DFT results

Formula  Space group  Case  Method  Remark  Result  expt.
TlCoSb  Pna21  -  PBE  -  magnetic moment 0.00 μB/atom  -
cubic SnTiO3  Pm-3m, #221  -  r2SCAN+rVV10  -  volume 11.9 Å³/atom  -
Co3In2Te2  R-3m  spins ferromagnetic  PBE  -  magnetic moment 0.33 μB/atom  -
Cd5S4Se  Cm  -  r2SCAN  -  volume 26.1 Å³/atom  -
calcite-type VBO3  -  -  PBEsol  -  lowest optical phonon at the zone centre (negative if imaginary) 249.9 cm⁻¹  -
Cs2AgAlI6 (cesium silver aluminum iodide)  P4/mmm, #123  -  PBE  -  volume 41.6 Å³/atom  -
Mn3NiN (manganese nickel nitride)  P4/mmm, #123  -  PBEsol  -  formation energy -0.14 eV/atom  -
InAlPAs  Pmm2, #25  -  r2SCAN  -  lattice constant a 4.070 Å; lattice constant b 4.097 Å; lattice constant c 5.793 Å; density 4.258 g/cm³; mean distance to the nearest neighbour 2.455 Å  -
intermetallic ScOs2  P6_3/mmc, #194  +0.5% [1-100] uniaxial strain  r2SCAN  -  density 14.21 g/cm³; mean distance to the nearest neighbour 2.690 Å; shortest distance from Os to its first shell of neighbours 2.482 Å; longest distance from Os to its first shell of neighbours 3.079 Å; mean transverse strain -0.193 %  -
HfZrSe4 (hafnium zirconium selenide)  C2/m, #12  (100) plane strained biaxially by +0.5%  PBE+D3(BJ)  -  computed smallest direct gap 0.146 eV  -
In3GaSb4 (indium gallium antimonide)  P3m1, #156  (0001) plane strained biaxially by +4.5%  PBEsol  -  volume 35.4 Å³/atom  -
RbCl (rubidium chloride)  Pm-3m, #221  -  PBEsol  -  mean electronic relative permittivity 2.751; long-wavelength refractive index (mean over directions) 1.659; birefringence (extraordinary less ordinary index) 0.000  RbCl (Fm-3m): electronic permittivity = 2.19; RbCl (rock-salt, Fm-3m): refractive index = 1.4903 (at 656 nm)
PtSbS3  C2/m, #12  -  vdW-DF2  -  density of states within about 0.2 eV of the Fermi level 0.330 states/eV per atom  -
InAl3P2As2  Pm, #6  (001) plane strained biaxially by +1.6%  MS2  -  hole mass (harmonic mean over directions) 0.250 m_e  -
InAuO  Cmme  -3% biaxial strain in the (100) plane, other dimensions held  PBEsol  -  mean distance to the nearest neighbour 2.087 Å; shortest distance from Au to its first shell of neighbours 2.007 Å; longest distance from Au to its first shell of neighbours 2.007 Å  -
V3Mn3Ga2N2  P-4m2  -1.5% biaxial strain in the (110) plane  PBE  -  magnetic moment 0.38 μB/atom  -
Al7P3As2Sb2  R3m, #160  (0001) plane strained biaxially by -3%  GFN1-xTB (tight binding)  -  energy relative to the unstrained cell 18.42 meV/atom; mean in-plane stress, positive in tension -4.591 GPa  -
Ta  Im-3m  -  PBE  -  density of states within about 0.2 eV of the Fermi level 1.395 states/eV per atom; Drude plasma energy (mean over directions) 8.722 eV; resistivity times mean free path, ρλ (mean over directions) 4.294 10⁻¹⁶ Ω m²  plasma energy = 7.2 eV (295 K, Drude fit)
intermetallic ZrLiPb2  P4/nmm, #129  -  PET-MAD-S 1.6 (machine-learned potential)  without LO-TO splitting  highest zone-center phonon 380 cm-1  -
PbZrO3  Amm2  -  PBEsol  -  lattice constant a 4.115 Å; lattice constant b 5.861 Å; lattice constant c 5.996 Å; density 7.955 g/cm³; mean distance to the nearest neighbour 2.093 Å; shortest distance from Pb to its first shell of neighbours 2.348 Å  a = 4.134, b = 5.89, c = 5.897 Å (diffraction, on the paper's own axes); PbZrO3 (Pbam): density = 8.3 g/cm³
ZrTi7N8 (zirconium titanium nitride)  C2/m, #12  (001) plane strained biaxially by +1%  GFN1-xTB (tight binding)  -  volume 9.3 Å³/atom  -
Pb3SnS4  P4/mmm  -  LAK  -  volume 27.7 Å³/atom  -
Au4BN2Cl  P4/mmm, #123  -  PET-OMat-S (machine-learned potential)  -  formation energy 0.46 eV/atom  -
SnLa2TiO6 (tin lanthanum titanium oxide)  R-3, #148  -  LDA  -  computed smallest direct gap 1.371 eV  -
PbGeO2  Cm, #8  at a pressure of 2 GPa  LDA  -  volume 15.4 Å³/atom  -
tetragonal PbTiO3  P4mm, #99  (001) plane strained biaxially by -1%  PET-MAD-S 1.6 (machine-learned potential)  -  energy relative to the unstrained cell 0.893 meV/atom; mean in-plane stress, positive in tension -0.999 GPa  -
intermetallic AlCu  P4/mmm, #123  -  PBE  without LO-TO splitting  highest zone-center phonon 249 cm-1  -
Ni3Al  Fm-3m  at 6 GPa  LAK  -  density of states within about 0.2 eV of the Fermi level 0.696 states/eV per atom; mean Fermi velocity 3.085 10⁵ m/s  -
HgGaS2Cl  P2/m, #10  -  PBE0@PBE  -  computed smallest direct gap 2.368 eV  -
monoclinic HfO2  -  -  r2SCAN  -  shortest distance from O to its first shell of neighbours 2.034 Å; longest distance from O to its first shell of neighbours 2.237 Å  -
Sn2GeSi  P-4m2  -1.5% biaxial strain in the (001) plane, other dimensions held  GFN1-xTB (tight binding)  -  energy relative to the unstrained cell 5.767 meV/atom; mean in-plane stress, positive in tension -2.281 GPa  -
intermetallic FeCoPtNi  Pmm2, #25  -  PBEsol  -  lattice constant a 2.611 Å; lattice constant b 3.506 Å; lattice constant c 5.216 Å; density 12.82 g/cm³; mean distance to the nearest neighbour 2.499 Å; shortest distance from Fe to its first shell of neighbours 2.499 Å  -